Computed values

Q: What does HSE06@PBE give for zinc-blende CdS (F4̄3m) (-1.2% (001) biaxial strain)?
A: The calculated E_g (direct) is 2.007 eV.
When unstrained CdS (zincblende, F-43m) is measured, the band gap is 2.4 eV (300 K, direct).

Task: estimate the GW (G0W0 from PBE) result for cubic GaP (2 GPa).
Answer: calculated E_g (direct) 3.001 eV
In the lab, GaP (F-43m) at ambient pressure shows a smallest direct gap of 2.74 eV (gap at the Γ point).

Q: What does PBEsol give for TlScSe2 (I4/mcm) (remark: doubtful)?
A: The CBM effective mass is 0.40 m_e.

Task: estimate the PET-OMat-S (machine-learned potential) result for Nb2ZrCN2 (P3m1).
Answer: Voigt–Reuss–Hill shear modulus 133.8 GPa, Hill-averaged Young's modulus 342.8 GPa, elastic stiffness coefficient c11 433.9 GPa, elastic stiffness coefficient c12 152.7 GPa, elastic stiffness coefficient c13 201.1 GPa and elastic stiffness coefficient c33 369.5 GPa

Task: estimate the HSE06 result for trigonal Sc₂InN₃ (P3̄m1).
Answer: calculated band gap E_g 2.15 eV

Q: What does PBE give for fcc Ir (Fm-3m) (at 12 GPa)?
A: The density of electronic states g(E) within roughly 0.2 eV on either side of the Fermi level is 0.919 states/eV per atom and the ⟨v_F⟩ is 7.889 10⁵ m/s.

Q: What does PBE+D3(BJ) give for hexagonal Li₃Sb (P6₃/mmc)?
A: The average volume per atom is 18.3 Å^3/atom.
As measured, Li3Sb (P63/mmc) has a volume of 19.88 Å³/atom (diffraction).

Q: What does PBEsol give for orthorhombic NbMoN₂ (Imm2)?
A: The intrinsic resistivity at 300 K is 18.8 micro-ohm cm.

Task: estimate the PBEsol result for 2H-GeC (1.5 GPa).
Answer: unit-cell edge length a 3.220 Å, lattice constant c 5.298 Å, density 5.909 g/cm³, average nearest-neighbor distance 1.974 Å, minimum distance from C to its nearest neighbors 1.974 Å and longest C bond length in the first coordination shell 1.985 Å

Q: What does LDA give for trigonal CaAlSiH (P3m1) (-3% (0001) biaxial strain, out-of-plane dimension fixed)?
A: The calculated band gap E_g is 0.23 eV.

Task: estimate the PBE0 result for hexagonal KZnSb (P6̄m2) (+4.5% (0001) biaxial strain, out-of-plane dimension fixed).
Answer: calculated band gap E_g 1.44 eV

Task: estimate the PBEsol result for B1 ScS.
Answer: unit-cell edge length a 5.152 Å, density 3.741 g/cm³, average nearest-neighbor distance 2.576 Å and average nearest-neighbor distance around S (CN = 6) 2.576 Å
Experimentally, it has a = 5.172 Å (300 K, powder X-ray diffraction) and a density of 3.66 g/cm³ (NaCl type, 298 K).

Q: What does PET-MAD-S 1.6+D3(BJ) (machine-learned potential) give for rhombohedral TiSiC₂ (R3m) (-1% (0001) biaxial strain)?
A: The frequency of the lowest Γ-point optical mode (negative values denote imaginary frequencies) is 192.1 cm-1, the mean phonon thermal conductivity κ_ph at a temperature of 300 K is 166.6 W m-1 K-1, the phonon thermal conductivity perpendicular to the c-axis at 300 K is 189.1 W m-1 K-1, the c-axis phonon thermal conductivity κ_ph at T = 300 K is 121.8 W m-1 K-1 and the direction-averaged lattice contribution to the thermal conductivity at 300 K with every element isotopically pure is 192.5 W m-1 K-1.

Task: estimate the PBE result for B11 TiAg (P4/nmm).
Answer: density of electronic states g(E) within roughly 0.2 eV on either side of the Fermi level 0.481 states/eV per atom and ⟨v_F⟩ 3.939 10⁵ m/s

Q: What does PBEsol give for tetragonal ZrSiSe (P4/nmm) (remark: doubtful)?
A: The average volume per atom is 18.0 Å^3/atom.
Experimentally, it has a volume of 18.30 Å³/atom (diffraction).

Task: estimate the AM05 result for zinc-blende ZnSe (F-43m) (-0.75% biaxial strain in the (001) plane).
Answer: average volume per atom 23.0 Å^3/atom
Experiment gives unstrained ZnSe (F-43m) a volume of 22.55 Å³/atom (diffraction).